DFT results

| Crystal | Space group | Case | measured | Method | Remark | Result |
|---|---|---|---|---|---|---|
| InBeP | P4/nmm | - | - | GGA-PBE | - | density ρ 4.720 g/cm³; average nearest-neighbor distance 2.496 Å; length of lattice vector a 3.597 Å; c-axis length 8.417 Å; average In-site bond length (9 nearest neighbors) 3.292 Å |
| Zr₃TiN₄ | Pmmm | biaxial ε∥ = -1.6%, (010) plane | - | GGA-PBE | - | maximum distance from Zr to its first-shell neighbors 2.282 Å; lattice strain perpendicular to the (010) planes 0.738 % |
| ThPt2Si2 | P4/nmm | -3% biaxial strain in the (001) plane | - | r²SCAN | - | lowest zone-center optical phonon frequency (negative if imaginary) 62.66 1/cm |
| InSbSeTe₂ | - | 2D sheet, ε_biax = +3% in plane | - | PET-MAD-S 1.6+D3(BJ) (machine-learned potential) | - | lowest zone-center optical phonon frequency (negative if imaginary) -25.95 1/cm |
| ZrSi₂Ge₃ | Cm | - | - | PET-OMAD-S (machine-learned potential) | - | average volume per atom 20.0 Å3/atom |
| wurtzite aluminum nitride | - | - | shear modulus = 131 GPa (ceramic, average over several tests, plate impact tests), Young's modulus = 345 GPa (bulk value), C11 = 410 GPa, C12 = 148.5 GPa (single crystal, ultrasonic pulse-echo), C13 = 99 GPa (wurtzite, 298 K), C33 = 395 GPa (wurtzite) | PET-OMat-S (machine-learned potential) | - | GH 124.5 GPa; E_Hill 306.5 GPa; elastic tensor component C11 376.0 GPa; elastic tensor component C12 125.0 GPa; elastic tensor component C13 85.89 GPa; elastic tensor component C33 366.7 GPa |
| VMoN2 | P-3m1 | - | - | CHGNet 0.3.0 (machine-learned potential) | - | average volume per atom 9.4 Å3/atom |
| cubic LaAlO3 | Pm-3m | +2.4% biaxial strain in the (001) plane | - | CHGNet 0.3.0 (machine-learned potential) | - | lowest zone-center optical phonon frequency (negative if imaginary) -72.46 1/cm |
| B31 nickel monosilicide | - | (001)-plane biaxial strain: +1.6%, cell clamped out of plane | - | GGA-PBEsol | - | electronic density of states near the Fermi level (within about 0.2 eV) 0.256 states/eV per atom; strain energy 7.784 meV atom⁻¹; mean in-plane normal stress in the tension-positive convention 6.551 GPa |
| MgGeN₂ (magnesium germanium nitride) | R3m | - | MgGeN2 (Pna21): band gap = 4.28 eV (film, optical transmittance) | GW (G0W0@PBE) | - | calculated band gap 1.22 eV |
| HfSiO₄ (hafnium silicate) | Cmmm | using the HfGeO₄ cell parameters | - | LDA | - | calculated lowest direct bandgap 1.642 eV |
| CoNiC₂O₆ | R-3 | - | - | GGA-PBE | - | E_form -1.14 eV atom⁻¹ |
| In₂AlAs₃ | I-4m2 | - | - | r²SCAN | - | length of lattice vector a 4.210 Å; c-axis length 17.91 Å; density ρ 5.036 g/cm³; average nearest-neighbor distance 2.556 Å |
| SnSi₂O₆ | C222 | biaxial ε∥ = +3%, (001) plane | - | GGA-PBEsol | - | length of lattice vector a 5.397 Å; length of lattice vector b 9.829 Å; c-axis length 5.637 Å; density ρ 3.008 g/cm³; average nearest-neighbor distance 1.667 Å; distance from oxygen to the closest atom in its first coordination shell 1.634 Å |
| FeMoSi₂ | P2₁ | - | - | LDA | - | net magnetic moment μ 0.13 μB per atom |
| SiO₂ (silica) | P6₂22 | (0001)-plane biaxial strain: +3%, cell clamped out of plane | - | GGA-PBEsol | - | average nearest-neighbor distance 1.639 Å; distance from silicon to the closest atom in its first coordination shell 1.639 Å; maximum distance from Si to its first-shell neighbors 1.639 Å |
| GeBiSbS4 | - | sheet, +1.6% biaxial strain in its plane | - | LDA | - | calculated band gap 0.00 eV |
| V2Ni | Fm-3m | - | - | MEAM (force field) | without LO-TO splitting | highest phonon wavenumber at q = 0 (without LO–TO splitting) 299 1/cm |
| MoS2 | - | sheet | - | GGA-PBEsol | - | lowest zone-center optical phonon frequency (negative if imaginary) 286.4 1/cm |
| Ti₂Mo₂C₃ | R3m | biaxial ε∥ = -1%, (0001) plane | - | GGA-PBE | - | average volume per atom 11.3 Å3/atom |
| cubic diamond (carbon) | - | 8 GPa | C (cubic, Fd-3m) at ambient pressure: C44 = 576 GPa (single crystal); C (diamond, Fd-3m) at ambient pressure: shear modulus = 535.7 GPa (298 K, isotropic average), Young's modulus = 1000 GPa, C11 = 1070 GPa (single crystal), C12 = 125 GPa (300 K) | GGA-PBEsol | - | GH 544.0 GPa; E_Hill 1185 GPa; elastic tensor component C11 1112 GPa; elastic tensor component C12 164.8 GPa; elastic tensor component C44 596.5 GPa |
| SnGeHfSiO8 | Imm2 | - | - | GGA-PBEsol | - | me* 0.30 m_e |
| GaAl5N6 | P31m | +2% biaxial strain in the (11-20) plane | - | GGA-PBE | - | lattice strain perpendicular to the (11-20) planes -1.143 % |
| BaAl₄ | I4/mmm | 1 GPa | - | WC | - | electronic density of states near the Fermi level (within about 0.2 eV) 0.281 states/eV per atom |
| TiTaNi₂Al₄ | Pmm2 | +1.5% [001]/[010] shear strain | - | revTPSS | - | calculated band gap 0.00 eV |
| HfWO5 | Pmn21 | - | - | HSE | - | calculated band gap 2.14 eV |
| NaSnSb | P4/nmm | - | - | GGA-PBEsol | without LO-TO splitting | highest phonon wavenumber at q = 0 (without LO–TO splitting) 164 1/cm |
| In₂AsSb | P-4m2 | - | - | GGA-PBE | - | average volume per atom 33.3 Å3/atom |
| KScHf₂O₆ | Amm2 | - | - | GGA-PBEsol | doubtful | me* 1.78 m_e |
| Cd₂Zn₃SeTe₄ | R3m | - | - | r²SCAN | - | average volume per atom 29.9 Å3/atom |
| HfSSe | P3m1 | +1% strain applied along the [11-20] axis | - | r²SCAN | - | calculated band gap 0.88 eV |
| Pb₂STe | Pm | - | - | GGA-PBE | - | average volume per atom 33.2 Å3/atom |